marcasite-type FeSe2 [Pnnm] by r²SCAN0 → polycrystalline shear modulus G 96.4 GPa, E (polycrystalline average) 219 GPa, aggregate Poisson's ratio 0.134, C11 246 GPa, C12 25.2 GPa, C13 50.6 GPa
antifluorite dimagnesium stannide by OFR2 → polycrystalline shear modulus G 35.5 GPa, E (polycrystalline average) 87.4 GPa, aggregate Poisson's ratio 0.230, C11 94.4 GPa, C12 33.6 GPa, C13 33.6 GPa; vs expt.: shear modulus 34.2 GPa (single crystal, isotropic average of measured single-crystal elastic constants), C11 82.4 GPa (300 K), C12 20.8 GPa
chalcopyrite cadmium germanium diarsenide [#122] by RPBE → polycrystalline shear modulus G 26.0 GPa, E (polycrystalline average) 65.8 GPa, aggregate Poisson's ratio 0.267, C11 73.0 GPa, C12 34.2 GPa, C13 36.0 GPa; vs expt.: shear modulus 28 GPa, Young's modulus 74 GPa, Poisson's ratio 0.315, C11 94.5 GPa (chalcopyrite, single crystal, 290 K, ultrasonic wave velocity), C12 59.6 GPa (tetragonal, single crystal, 298 K), C13 59.6 GPa (single crystal)
YAG (yttrium aluminum garnet) [#230] by r2SCAN → polycrystalline shear modulus G 114 GPa, E (polycrystalline average) 284 GPa, C11 338 GPa, C12 114 GPa, C13 114 GPa, C33 338 GPa; vs expt.: shear modulus 114 GPa (single crystal, 295 K, from measured single-crystal elastic constants), Young's modulus 283 GPa (garnet), C11 333 GPa (cubic), C12 111 GPa (single crystal, 300 K)
Rb2CuCl4 (rubidium tetrachlorocuprate(II)) [#64] by r2SCAN → polycrystalline shear modulus G 8.67 GPa, E (polycrystalline average) 22.4 GPa, aggregate Poisson's ratio 0.292, C11 43.1 GPa, C12 11.5 GPa, C13 11.5 GPa
cubic rubidium tetrahydroborate [#216] by rVV10 → polycrystalline shear modulus G 8.82 GPa, E (polycrystalline average) 22.4 GPa, aggregate Poisson's ratio 0.271, C11 40.7 GPa, C12 4.2 GPa, C13 4.2 GPa
cubic GaV4S8 by r²SCAN+rVV10 → polycrystalline shear modulus G 52.8 GPa, E (polycrystalline average) 132 GPa, aggregate Poisson's ratio 0.246, C11 144 GPa, C12 57.3 GPa, C13 57.3 GPa
Mg2Si [Fm-3m] by vdW-DF3-opt2 → polycrystalline shear modulus G 46.1 GPa, E (polycrystalline average) 108 GPa, aggregate Poisson's ratio 0.172, C11 117 GPa, C12 23.9 GPa, C13 23.9 GPa; vs expt.: shear modulus 47.6 GPa (single crystal, isotropic average of measured single-crystal elastic constants), Young's modulus 120 GPa (antifluorite), Poisson's ratio 0.18, C11 121 GPa (300 K), C12 22 GPa
chromium germanium carbide MAX phase by MS2 → polycrystalline shear modulus G 95.5 GPa, E (polycrystalline average) 241 GPa, aggregate Poisson's ratio 0.261, C11 276 GPa, C12 115 GPa, C13 108 GPa; vs expt.: shear modulus 80 GPa (211 MAX phase), Young's modulus 245 GPa, Poisson's ratio 0.29 (211 MAX phase)
hcp hafnium metal [#194] by PBE0 → polycrystalline shear modulus G 79.0 GPa, E (polycrystalline average) 193 GPa, aggregate Poisson's ratio 0.220, C11 215 GPa, C12 65.3 GPa, C13 59.0 GPa; vs expt.: shear modulus 55.8 GPa (polycrystal, 293 K), Young's modulus 138 GPa (hexagonal, 298 K), Poisson's ratio 0.26 (hcp, 298 K), C11 181.1 GPa (single crystal, 298 K), C12 77.2 GPa (hcp, single crystal, 298 K, contains 4.1 mass% Zr), C13 66.1 GPa (α, hcp, single crystal, 298 K, adiabatic)
inverse spinel NiFe2O4 [Imma] by revPBE → polycrystalline shear modulus G 60.2 GPa, E (polycrystalline average) 161 GPa, aggregate Poisson's ratio 0.336; vs expt.: NiFe2O4 (Fd-3m): Young's modulus 180 GPa, Poisson's ratio 0.327 (polycrystal, 298 K); NiFe2O4 (trevorite, Fd-3m): shear modulus 71.3 GPa (ultrasonic)
Cu [Fm-3m] by optB88-vdW → polycrystalline shear modulus G 47.5 GPa, E (polycrystalline average) 128 GPa, aggregate Poisson's ratio 0.347, C11 174 GPa, C12 122 GPa, C13 122 GPa; vs expt.: shear modulus 46 GPa (99.90% pure), Young's modulus 130 GPa (fcc), Poisson's ratio 0.343 (A1 (fcc)), C11 168.4 GPa (single crystal, 300 K), C12 121.4 GPa (single crystal, 300 K)
CuCrO2 (copper(I) chromite) [#166] by BLYP → polycrystalline shear modulus G 55.4 GPa, E (polycrystalline average) 147 GPa, aggregate Poisson's ratio 0.328, C11 195 GPa, C12 65.6 GPa, C13 116 GPa; vs expt.: C11 242 GPa (experimental value quoted from Aktas et al.)
Cr3Si-type trimolybdenum silicide by HSE06 → polycrystalline shear modulus G 150 GPa, E (polycrystalline average) 383 GPa, aggregate Poisson's ratio 0.274, C11 532 GPa, C12 157 GPa, C13 157 GPa; vs expt.: Young's modulus 294.2 GPa (293 K), C11 505 GPa (single crystal, nanoindentation)
brucite Mg(OH)2 [P-3m1] by BLYP → polycrystalline shear modulus G 23.7 GPa, E (polycrystalline average) 55.9 GPa, aggregate Poisson's ratio 0.178, C11 138 GPa, C12 38.4 GPa, C13 3.9 GPa; vs expt.: shear modulus 33.4 GPa (Brillouin elastic constants), C11 156.7 GPa (brucite, trigonal, single crystal, 300 K, Brillouin scattering), C12 44.4 GPa (brucite (CdI2-type, trigonal), single crystal, 300 K, Brillouin spectroscopy), C13 12 GPa (brucite, trigonal, single crystal, 300 K, Brillouin scattering)
BaV6O11 [P63/mmc] by r2SCAN → polycrystalline shear modulus G 94.4 GPa, E (polycrystalline average) 245 GPa, aggregate Poisson's ratio 0.298, C11 351 GPa, C12 172 GPa, C13 125 GPa